1. BaSrMgPd (space group R3m): r²SCAN cell volume per atom 38.7 Å³/atom
2. sodium thallium arsenide Na₂TlAs (space group P2₁/m, No. 11): HSE cell volume per atom 26.5 Å³/atom
3. LaSeS (space group Cm, No. 8): N12 cell volume per atom 27.1 Å³/atom
4. intermetallic FePd₆Cu₂ (space group Fmmm, No. 69): EAM (force field) cell volume per atom 13.9 Å³/atom
5. Y₆LaSbO₁₂ (space group R3̄, No. 148): r²SCAN cell volume per atom 15.5 Å³/atom
6. titanium tungsten oxide TiW₃O₈ (space group P2, No. 3): GGA-PBEsol cell volume per atom 10.8 Å³/atom
7. ordered AlSiTe₀.₂₅Se₀.₇₅ (space group Pm, No. 6): r²SCAN+rVV10 cell volume per atom 24.4 Å³/atom
8. ZrPtSSe₃ (space group Cm, No. 8): HSE06+D3 cell volume per atom 23.4 Å³/atom
9. Cs₂TiF₆ (cesium hexafluorotitanate) (space group Fm3̄m, No. 225): r²SCAN cell volume per atom 20.5 Å³/atom; vs experiment: Cs2TiF6 (P-3m1): volume 18.59 Å³/atom (295 K, diffraction)
10. ordered FrBr₀.₄I₀.₆ (space group C2/m, No. 12): SOGGA cell volume per atom 54.3 Å³/atom
11. ScVB4 (space group P6/mmm): r²SCAN cell volume per atom 8.8 Å³/atom
12. AuCu2 (space group I41/amd): r²SCAN+rVV10+SOC cell volume per atom 13.3 Å³/atom
13. Sc₃Se₂S (space group Immm, No. 71): r²SCAN+SOC cell volume per atom 19.5 Å³/atom
14. VSn2TaSe8 (space group P2/m): r²SCAN+D3(BJ) cell volume per atom 24.3 Å³/atom
15. Ag4Ga4TeSSe6 (space group P1): r²SCAN cell volume per atom 25.6 Å³/atom
16. barium strontium zinc fluoride BaSr₃Zn₃F₁₄ (space group P31m, No. 157): GGA-PBEsol cell volume per atom 13.8 Å³/atom